Simulation summary

monoclinic MgN<sub>3</sub>SbZn [Cc, no. 9]
functional: DFT (r2SCAN)
volume: 13.2 Å³ per atom

1T-SSeV [P3m1, no. 156]
functional: r2SCAN+rVV10
volume: 19.1 Å³ per atom

Pb2LuTaO6 [Fm-3m]
functional: DFT (r2SCAN)
volume: 14.2 Å³ per atom

Rb3Au7 [Cmmm]
functional: DFT (r2SCAN)
volume: 27.6 Å³ per atom
experiment: volume 26.86 Å³/atom (diffraction)

LiTaIrAl [F-43m]
functional: DFT-PBE
volume: 14.6 Å³ per atom

monoclinic Bi<sub>4</sub>Br<sub>2</sub>Ru [C2/m, no. 12]
functional: r2SCAN+rVV10
volume: 31.4 Å³ per atom

BaSmIr [P-421m]
functional: DFT (r2SCAN)
volume: 31.0 Å³ per atom

cubic Ba<sub>3</sub>BrInS<sub>4</sub> [P-43m, no. 215]
functional: DFT (r2SCAN)
volume: 35.0 Å³ per atom

orthorhombic F<sub>13</sub>K<sub>3</sub>Mg<sub>2</sub>Ti<sub>2</sub> [Amm2, no. 38]
functional: r2SCAN+U
volume: 14.5 Å³ per atom

monoclinic Bi<sub>2</sub>GaMnO<sub>6</sub> [Cm, no. 8]
functional: r2SCAN+rVV10
volume: 12.8 Å³ per atom

defect chalcopyrite Hg2SnSe4 [I-4]
functional: hybrid DFT (HSE06)
volume: 29.2 Å³ per atom
experiment: volume 27.55 Å³/atom (diffraction)

rhombohedral CoO<sub>6</sub>Pb<sub>2</sub>Te [R-3, no. 148]
functional: r2SCAN+U
volume: 12.9 Å³ per atom
experiment: CoO6Pb2Te (Fm-3m): volume 12.82 Å³/atom (diffraction)